DFT results

crystal, space group, case, functional, remark, result, experimental value
CaPt4Al6, P-6m2, "Ge substituting for Al (5-fold site), 1 in 18", optB88-vdW, -, mean density of states in a window of roughly ±0.4 eV centred on E_F 0.358 states/eV per atom, -
rhombohedral HfSn2SiO6, "R3, No. 146", -, rVV10, without LO-TO splitting, highest optical phonon frequency at Γ 670 cm⁻¹, -
monoclinic Zn2Cu4Ge2SeS3Te4, "Cm, No. 8", -, DFT (r2SCAN), -, volume 23.1 Å3/atom, -
chalcopyrite copper aluminum sulfide, -, "Sb dopant on an Al site, 1 in 8", hybrid DFT (HSE06), -, calculated maximum gap around the Fermi energy 1.875 eV; calculated HOMO-LUMO energy gap ΔE_HL 1.875 eV, undoped CuAlS2 (I-42d): band gap = 3.5 eV (optical absorption and thermoreflectance)
monoclinic SnGaInZnN4, "Pm, No. 6", -, DFT-PBEsol, -, volume 13.4 Å3/atom, -
rhombohedral tin sesquioxide (Sn2O3), "R-3, No. 148", "2D sheet, 2 layers", hybrid DFT (HSE06), -, calculated minimum vertical band gap 3.715 eV; hole conductivity effective mass (directional harmonic mean) 2.535 m₀, -
tetragonal Sn2Pd9V, "P4/mmm, No. 123", -, r²SCAN+D3(BJ)-ATM, -, mean density of states in a window of roughly ±0.4 eV centred on E_F 0.469 states/eV per atom; degree of spin polarisation around E_F 35.50 %; largest atomic spin magnetic moment 1.613 Bohr magnetons, -
tetragonal Pt9TaHf2, "P4/mmm, No. 123", "neutral missing Pt atom (site 2 of 4), 24-atom cell, from the pure elements", SevenNet-0 (machine-learned potential), -, formation energy E_f 1.49 eV, -
Cs2PdH2, I4/mmm, -, MACE-MPA-0 (machine-learned potential), -, arithmetic mean of the Voigt and Reuss shear moduli 3.76 GPa; E_Hill 10.43 GPa; elastic stiffness coefficient c11 25.92 GPa; elastic stiffness coefficient c12 12.59 GPa; elastic stiffness coefficient c13 4.65 GPa; elastic stiffness coefficient c33 43.09 GPa, -
tetragonal BiPt12Mg3, "P4/mmm, No. 123", "neutral missing Pt atom (site 5 of 5), 32-atom cell, from the pure elements", hybrid DFT (HSE06), doubtful: it includes the strain energy of another functional's geometry, formation energy E_f 0.99 eV, -
rhombohedral silicon dioxide (SiO2), "R32, No. 155", -, DFT (LDA), -, volume 15.9 Å3/atom, SiO2 (P3121): volume = 12.56 Å³/atom (diffraction)
orthorhombic GaInNSb(100), "Pmn2_1, No. 31", 9.6 Å film, r²SCAN+SOC, -, calculated electronic band gap 0.56 eV, -
tetragonal FeTa2B2, "P4/mbm, No. 127", "neutral antisite Ta on the Fe sublattice, 30-atom cell", PBEsol+DMFT, -, largest lasting magnetic moment of any d shell in the paramagnetic regime 1.320 Bohr magnetons; largest unscreened (instantaneous) d-shell local moment 2.034 Bohr magnetons, -
orthorhombic YGeBi(001), "Cmcm, No. 63", 8.3 Å film, SevenNet-0 (machine-learned potential), -, surface energy per unit area 0.47 J m-2, -
L12 Mn3Sb(111), "Pm-3m, No. 221", 8.7 Å film, DFT-PBEsol, -, work function φ 4.36 eV, -
perovskite VYbO3(001), -, 7.8 Å film, DFT (r2SCAN), -, work function φ 4.36 eV, -
Y10In3Te3, P-62m, "neutral Te vacancy, 32-atom cell", DFT-PBEsol, -, mean density of states in a window of roughly ±0.4 eV centred on E_F 0.913 states/eV per atom, -
Ti3MnFe2, P4/mmm, "neutral Ti vacancy (next to 8 Fe), 24-atom cell", DFT (r2SCAN), doubtful: a reported test of magnetic order or of stability may not show what is said of it, total magnetic moment per cell 9.117 Bohr magnetons, -
Ba5Hf4S13, I4/mmm, "Pb substituting for Ba (site 2 of 3), 1 in 10", hybrid DFT (HSE06), -, substitution energy 4.62 eV, -
TlHfS2F, P21/m, -, SevenNet-l3i5 (machine-learned potential), -, lowest zone-center optical phonon frequency (negative if imaginary) 25.19 cm⁻¹, -
triclinic NaPSe3, "P-1, No. 2", "neutral missing Na atom, 30-atom cell, from the pure elements", DFT (r2SCAN), doubtful: it includes the strain energy of another functional's geometry, formation energy E_f 3.15 eV, -
rhombohedral cobalt(II) titanate (CoTiO3), "R-3, No. 148", -, MACE-MPA-0 (machine-learned potential), -, volume 10.7 Å3/atom, volume = 10.27 Å³/atom (diffraction)
tetragonal Ta4N5, "I4/m, No. 87", -, DFT-PBEsol, -, volume 11.0 Å3/atom, -
monoclinic HgIn4Te3(110), "P2/c, No. 13", 11.1 Å film, DFT-PBEsol, -, mean density of states in a window of roughly ±0.2 eV centred on E_F 0.302 states/eV per atom, -